Computed values

hexagonal Ir₃Sn₂Sb [P6̄2m] was studied in r2SCAN, where its modulus of rigidity (G) equals 70 GPa and its Young's modulus of elasticity equals 184 GPa. monoclinic LiO [C2/m] was studied in r2SCAN, where its modulus of rigidity (G) equals 24 GPa and its Young's modulus of elasticity equals 64 GPa. monoclinic ZrTiO₄ [P2/c] was studied in r²SCAN+rVV10, where its modulus of rigidity (G) equals 92 GPa and its Young's modulus of elasticity equals 241 GPa. As measured, ZrTiO4 (alloy, Pbcn) has a Young's modulus of 161 GPa (impulse excitation on ceramics of several porosities). Within r2SCAN, triclinic FeGeSi₃₀ [P1] is found to have a modulus of rigidity (G) of 64 GPa and a Young's modulus of elasticity of 156 GPa. Within r²SCAN+rVV10, tetragonal AgMgAuSiTe₄ [I4̄] is found to have a modulus of rigidity (G) of 15 GPa and a Young's modulus of elasticity of 41 GPa. Within r2SCAN, Cs5ScWO4(BO3)2 [P21] is found to have a modulus of rigidity (G) of 6 GPa and a Young's modulus of elasticity of 16 GPa. Within r2SCAN, rock-salt TaC [Fm-3m] is found to have a modulus of rigidity (G) of 232 GPa and a Young's modulus of elasticity of 567 GPa. When it is measured, the shear modulus is 220 GPa (B1, 300 K) and the Young's modulus is 560 GPa. Within r2SCAN, tetragonal WSi2 [I4/mmm] is found to have a modulus of rigidity (G) of 208 GPa and a Young's modulus of elasticity of 482 GPa. Measurements on it find a shear modulus of 204 GPa and a Young's modulus of 468 GPa. orthorhombic Ca₄ZnSi₇ [Fmm2] was studied in r2SCAN, where its modulus of rigidity (G) equals 36 GPa and its Young's modulus of elasticity equals 91 GPa. rhombohedral Sc₃BN [R3̄m] was studied in r2SCAN, where its modulus of rigidity (G) equals 59 GPa and its Young's modulus of elasticity equals 150 GPa. rhombohedral LiLuZn₂Te₄ [R3m] was studied in r²SCAN+rVV10, where its modulus of rigidity (G) equals 16 GPa and its Young's modulus of elasticity equals 43 GPa. Within r2SCAN, orthorhombic TaCuSi [Pnma] is found to have a modulus of rigidity (G) of 108 GPa and a Young's modulus of elasticity of 276 GPa. SrHf3S6 [C2/m] was studied in r²SCAN+rVV10, where its modulus of rigidity (G) equals 35 GPa and its Young's modulus of elasticity equals 87 GPa. monoclinic Ni₅CoS₄ [C2] was studied in PBEsol, where its modulus of rigidity (G) equals 60 GPa and its Young's modulus of elasticity equals 160 GPa. TiVTc2 [P4/mmm] was studied in r2SCAN, where its modulus of rigidity (G) equals 99 GPa and its Young's modulus of elasticity equals 260 GPa. Within r2SCAN, monoclinic KBa₃Sn₅SbO₁₆ [P2₁/m] is found to have a modulus of rigidity (G) of 33 GPa and a Young's modulus of elasticity of 88 GPa.